Simulation summary

According to WC, CaZnAgSi2 (I-4m2) has a theoretical band-gap energy of 0.00 eV.

At the HSE06 level, NaFeSe2 (I-4m2) (remark: not the ground state) shows a theoretical band-gap energy of 0.00 eV.

At the HSE06 level, AgAsO3 (C2/m) shows a theoretical band-gap energy of 1.96 eV.

According to B3LYP, GaAl2N3 (I-4m2) (+0.8% uniaxial strain along [100]) has a theoretical band-gap energy of 5.04 eV. In the lab, GaAl2N3 (alloy, P63mc) shows a band gap of 4.87 eV (film, optical transmittance and reflectance).